Task: estimate the r²SCAN+U+rVV10 result for Fe2I8RbTl (space group C2/m).
Answer: total magnetic moment per atom 0.00 μ_B/atom

Task: estimate the r²SCAN+rVV10 result for I3SU (space group Imma).
Answer: total magnetic moment per atom 0.00 μ_B/atom

Q: What does r²SCAN+rVV10 give for FSr (space group P4/nmm)?
A: The total magnetic moment per atom is 0.00 μ_B/atom.

As measured, Dy (P63/mmc) has a saturation moment per atom of 10.4 μB (hexagonal).
Q: What does hybrid DFT (HSE06) give for hcp Dy (space group P63/mmc) (remark: 4f moments left out)?
A: The total magnetic moment per atom is 0.66 μ_B/atom.

Task: estimate the r²SCAN+rVV10 result for AsCY4 (space group C2/c).
Answer: total magnetic moment per atom 0.00 μ_B/atom

Q: What does DFT (r2SCAN) give for N2Pu2Se (space group P-3m1)?
A: The total magnetic moment per atom is 1.60 μ_B/atom.

Q: What does DFT (r2SCAN) give for Ca5Si2P (space group I4/mcm)?
A: The total magnetic moment per atom is 0.00 μ_B/atom.

Task: estimate the r²SCAN+U result for MgVO3 (space group P-1).
Answer: total magnetic moment per atom 0.00 μ_B/atom

Task: estimate the DFT (r2SCAN) result for Au2Ba5Sb (space group I4/mcm).
Answer: total magnetic moment per atom 0.03 μ_B/atom

Task: estimate the DFT (r2SCAN) result for MnN8Na4Np3 (space group P-1).
Answer: total magnetic moment per atom 0.38 μ_B/atom

Q: What does DFT (r2SCAN) give for SrY (space group P4/nmm)?
A: The total magnetic moment per atom is 0.13 μ_B/atom.

Task: estimate the r²SCAN+U result for F6MnPd (space group R-3).
Answer: total magnetic moment per atom 0.00 μ_B/atom

Q: What does r²SCAN+U give for As2CaFeO10Zn (space group P-1)?
A: The total magnetic moment per atom is 0.00 μ_B/atom.

Q: What does r²SCAN+rVV10 give for Ac2Br5 (space group P2_1/m)?
A: The total magnetic moment per atom is 0.00 μ_B/atom.

Q: What does r²SCAN+U give for BiCuIrO5 (space group P-1)?
A: The total magnetic moment per atom is 0.00 μ_B/atom.

Q: What does r²SCAN+rVV10 give for AuBa5I5 (space group C2/m)?
A: The total magnetic moment per atom is 0.00 μ_B/atom.

Task: estimate the r²SCAN+rVV10 result for Cl6LiNpRb2 (space group C2/m).
Answer: total magnetic moment per atom 0.40 μ_B/atom

Q: What does DFT (r2SCAN) give for TlPu3O9 (space group Cmmm)?
A: The total magnetic moment per atom is 0.00 μ_B/atom.

Task: estimate the r²SCAN+U result for Ag3CoF7 (space group P1).
Answer: total magnetic moment per atom 0.00 μ_B/atom

Q: What does r²SCAN+rVV10 give for N2PSr6 (space group R-3)?
A: The total magnetic moment per atom is 0.00 μ_B/atom.

Task: estimate the DFT (r2SCAN) result for LaY (space group P6_3/mmc).
Answer: total magnetic moment per atom 0.00 μ_B/atom

Task: estimate the DFT (r2SCAN) result for BiCsF6Rb (space group P-31c).
Answer: total magnetic moment per atom 0.00 μ_B/atom

Q: What does r²SCAN+rVV10 give for Ca4SiN (space group Cmcm)?
A: The total magnetic moment per atom is 0.00 μ_B/atom.

Task: estimate the DFT (r2SCAN) result for O12Y6Zr (space group R-3).
Answer: total magnetic moment per atom 0.11 μ_B/atom

Q: What does r²SCAN+rVV10 give for CScY (space group P3m1)?
A: The total magnetic moment per atom is 0.00 μ_B/atom.

Q: What does r²SCAN+rVV10 give for MgPaRb2S4 (space group P2/m)?
A: The total magnetic moment per atom is 0.12 μ_B/atom.

Q: What does r²SCAN+U give for GeMnO3 (space group Pmma)?
A: The total magnetic moment per atom is 0.00 μ_B/atom.

Task: estimate the DFT (r2SCAN) result for AgCa4Zn (space group P4/mmm).
Answer: total magnetic moment per atom 0.00 μ_B/atom

Q: What does DFT (r2SCAN) give for BaGaIrMg2 (space group P4/mmm)?
A: The total magnetic moment per atom is 0.00 μ_B/atom.

Experiment gives CrSb2 (I4/mcm) a saturation moment per atom of 0.4 μB (saturation moment).
Q: What does DFT (r2SCAN) give for CrSb2 (space group P-1)?
A: The total magnetic moment per atom is 0.00 μ_B/atom.

Task: estimate the DFT (r2SCAN) result for AuTi5Zn4 (space group Pmmm).
Answer: total magnetic moment per atom 0.00 μ_B/atom

Experimentally, CuFe2O4 (spinel, Fd-3m) has a saturation moment per atom of 0.186 μB (from saturation magnetisation).
Task: estimate the r²SCAN+U result for inverse spinel CuFe2O4 (space group Imma).
Answer: total magnetic moment per atom 0.14 μ_B/atom